Task: estimate the HSE06 hybrid DFT result for orthorhombic MgSnN2.
Answer: calculated band gap Eg 2.28 eV
As measured, MgSnN2 (alloy, Fm-3m) has a band gap of 2.3 eV.

Q: What does HISS+SOC give for AgCuZn2 [I-4m2, No. 119]?
A: The calculated band gap Eg is 0.00 eV.

Task: estimate the rMS-RPBEl result for Re3N [P-6m2, No. 187].
Answer: calculated band gap Eg 0.00 eV

Task: estimate the BEEF-vdW result for Ca2Rh3 [Immm, No. 71].
Answer: calculated band gap Eg 0.00 eV

Q: What does HSE06 hybrid DFT give for CuPd3 [I4/mmm]?
A: The calculated band gap Eg is 0.00 eV.

Task: estimate the HSE06 hybrid DFT result for PbGeO4 [P-421m] (on the lattice of SnGeO4).
Answer: calculated band gap Eg 2.03 eV

Task: estimate the HSE06 hybrid DFT result for CoAu3 [R-3m, No. 166].
Answer: calculated band gap Eg 0.00 eV

Q: What does HSE06 hybrid DFT give for CdSe [Cmc2_1, No. 36]?
A: The calculated band gap Eg is 1.56 eV.
Measurements on CdSe (P63mc) find a band gap of 1.74 eV (300 K).

Task: estimate the HISS result for ZrZnGa2 [P4/mmm, No. 123] (at 1.5 gigapascals).
Answer: calculated band gap Eg 0.00 eV

Q: What does DD-r2SCANH give for In4AlGaN6 [Pm, No. 6] (+1% uniaxial strain parallel to [100])?
A: The calculated band gap Eg is 1.40 eV.

Task: estimate the r2SCAN meta-GGA result for ordered Mg0.5Zn0.5Te [P-4m2, No. 115] ((001)-plane biaxial strain: -2.25%, cell clamped out of plane).
Answer: calculated band gap Eg 2.41 eV

Q: What does optB88-vdW give for Li2TlRhO4 [P2/m, No. 10]?
A: The calculated band gap Eg is 0.67 eV.

Task: estimate the DD-RSH-CAM result for AgLiSn2Br6 [R3, No. 146].
Answer: calculated band gap Eg 4.31 eV

Task: estimate the HSE06 hybrid DFT result for CoCu2In2 [P3m1, No. 156] (at 4 gigapascals).
Answer: calculated band gap Eg 0.00 eV

Task: estimate the r2SCANh+SOC result for ordered CdS0.5Se0.5 [R3m, No. 160].
Answer: calculated band gap Eg 1.57 eV

Q: What does HSE06 hybrid DFT give for Mo2CuC [P63/mmc] (on the lattice of Nb2CuC)?
A: The calculated band gap Eg is 0.00 eV.

Task: estimate the GGA-PBEsol result for NbZrSnSe6 [R3].
Answer: calculated band gap Eg 0.00 eV

Q: What does HSE06 hybrid DFT give for Pd (biaxially strained by -1.5% in the (111) plane)?
A: The calculated band gap Eg is 0.00 eV.
In the lab, unstrained Pd (Fm-3m) shows a band gap of 0 eV (a metal, no gap).

Q: What does HSEsol give for Nb3Mo3RuRh [Pmm2]?
A: The calculated band gap Eg is 0.00 eV.

Q: What does HSE06 hybrid DFT give for Rb2SeO2F4 [I4/m] (on the lattice of Rb2TeO2F4)?
A: The calculated band gap Eg is 5.35 eV.

Q: What does HSE12+SOC give for CaZn2GaAl [Imm2, No. 44]?
A: The calculated band gap Eg is 0.00 eV.

Task: estimate the HSE06 hybrid DFT result for BaZrO3 [Imma, No. 74] (fixed SrZrO3 cell).
Answer: calculated band gap Eg 4.96 eV
Experiment gives unstrained BaZrO3 (cubic perovskite, Pm-3m) a band gap of 5.3 eV.

Q: What does HSE06 hybrid DFT give for LaAuGa2 [R-3m, No. 166] (biaxially strained by -3% in the (0001) plane)?
A: The calculated band gap Eg is 0.00 eV.

Q: What does HISS give for hexagonal PtSn (biaxially strained by +0.75% in the (0001) plane)?
A: The calculated band gap Eg is 0.00 eV.
Experiment gives unstrained PtSn (B8_1, P63/mmc) a band gap of 0 eV (a metal, no gap).